Calculated properties

- Ba2BiTaO6 (C2/m, #12), (100) in-plane biaxial strain of +3%: PBEsol lowest optical-branch frequency at the BZ center (negative for an imaginary mode) -81.57 cm⁻¹, mean electronic dielectric constant ε∞ 5.734, orientationally averaged refractive index in the long-wavelength limit 2.394
- Na3TeF (Pm-3m, #221): LDA lowest optical-branch frequency at the BZ center (negative for an imaginary mode) 116.7 cm⁻¹, mean electronic dielectric constant ε∞ 4.242, orientationally averaged refractive index in the long-wavelength limit 2.060, birefringence n∥ − n⊥ relative to the optic axis 0.000
- NiCuAg3 (Cm, #8), under an applied pressure of 4 GPa: PBEsol lowest optical-branch frequency at the BZ center (negative for an imaginary mode) 114.3 cm⁻¹
- Ge5SSe3Te (R3m): PET-OMAD-S (machine-learned potential) lowest optical-branch frequency at the BZ center (negative for an imaginary mode) 41.71 cm⁻¹
- KHSe (Ama2, #40): PET-MAD-S 1.6 (machine-learned potential) (remark: doubtful: it relaxed to a cell whose proportions differ from the given one's by over 8%) lowest optical-branch frequency at the BZ center (negative for an imaginary mode) 33.16 cm⁻¹
- scandium arsenate (ScAsO4) (Cmmm, #65): r²SCAN lowest optical-branch frequency at the BZ center (negative for an imaginary mode) 123.5 cm⁻¹
- InAlBP3 (P3m1, #156), constrained to the InAlBAs3 lattice: MACE-MPA-0 (machine-learned potential) lowest optical-branch frequency at the BZ center (negative for an imaginary mode) 74.46 cm⁻¹
- In4Se5S (Cm, #8), +2.4% [010] uniaxial strain: PET-OMat-S+D3(BJ) (machine-learned potential) lowest optical-branch frequency at the BZ center (negative for an imaginary mode) -25.07 cm⁻¹
- Zn2GaAl (C2/m): HSE03 lowest optical-branch frequency at the BZ center (negative for an imaginary mode) 65.62 cm⁻¹
- Ta3Pd (Cmmm, #65): PET-OMat-S (machine-learned potential) lowest optical-branch frequency at the BZ center (negative for an imaginary mode) 50.12 cm⁻¹
- Ta5NbC4 (P4/m, #83), under an applied pressure of 1.5 GPa: r²SCAN lowest optical-branch frequency at the BZ center (negative for an imaginary mode) 76.32 cm⁻¹
- MoWGe4 (Cmmm, #65), under an applied pressure of 9 GPa: PET-OMat-S (machine-learned potential) lowest optical-branch frequency at the BZ center (negative for an imaginary mode) 128.8 cm⁻¹
- sulvanite copper niobium sulfide: PBEsol lowest optical-branch frequency at the BZ center (negative for an imaginary mode) 90.72 cm⁻¹, direction-averaged lattice contribution to the thermal conductivity at 300 K 5.483 W/m·K, isotopically pure lattice thermal conductivity κ_pure at 300 K, averaged over x, y and z 5.544 W/m·K [expt.: thermal conductivity 2.71 W/(m K) (polycrystal, 323 K, laser flash)]
- 1T-vanadium disulfide, -1.2% [11-20] uniaxial strain: rVV10 lowest optical-branch frequency at the BZ center (negative for an imaginary mode) 185.6 cm⁻¹
- CoAlSi (P21/m, #11), under an applied pressure of 6 GPa: HSE06 lowest optical-branch frequency at the BZ center (negative for an imaginary mode) 189.2 cm⁻¹
- ZrTe2 (P63mc), on the lattice of TiTe2: r2SCAN+D3(BJ) lowest optical-branch frequency at the BZ center (negative for an imaginary mode) 27.81 cm⁻¹
- CoAsS (Pmn21): PET-OMat-S (machine-learned potential) lowest optical-branch frequency at the BZ center (negative for an imaginary mode) 144.7 cm⁻¹
- SnPbGe2Si8 (P1, #1): PET-OMat-S (machine-learned potential) lowest optical-branch frequency at the BZ center (negative for an imaginary mode) 53.67 cm⁻¹
- Nb3W (Pm-3n, #223), sheared by +3.38% between the [001] and [110] axes: PBEsol lowest optical-branch frequency at the BZ center (negative for an imaginary mode) 101.4 cm⁻¹
- LaAgTe (P4/nmm, #129), +1.5% [100] uniaxial strain: PET-MAD-S 1.6 (machine-learned potential) lowest optical-branch frequency at the BZ center (negative for an imaginary mode) 28.64 cm⁻¹
- BaSrO4 (Cmmm, #65), (100) in-plane biaxial strain of +0.5%: LDA lowest optical-branch frequency at the BZ center (negative for an imaginary mode) -113.4 cm⁻¹, mean electronic dielectric constant ε∞ 3.563, orientationally averaged refractive index in the long-wavelength limit 1.888
- lithium indium sulfide (LiInS2) (I41/amd, #141): PBEsol lowest optical-branch frequency at the BZ center (negative for an imaginary mode) 61.52 cm⁻¹, mean electronic dielectric constant ε∞ 7.943, orientationally averaged refractive index in the long-wavelength limit 2.818 [expt.: LiInS2 (Pna21): refractive index 2.3472 (single crystal, at 425 nm, least principal value, as-grown)]
- Nb5Ni (Cmmm, #65), (001) in-plane biaxial strain of +2%: r²SCAN lowest optical-branch frequency at the BZ center (negative for an imaginary mode) 94.77 cm⁻¹
- Mo2P3 (P-6m2, #187), (0001) in-plane biaxial strain of +1.5%: HISS lowest optical-branch frequency at the BZ center (negative for an imaginary mode) 154.6 cm⁻¹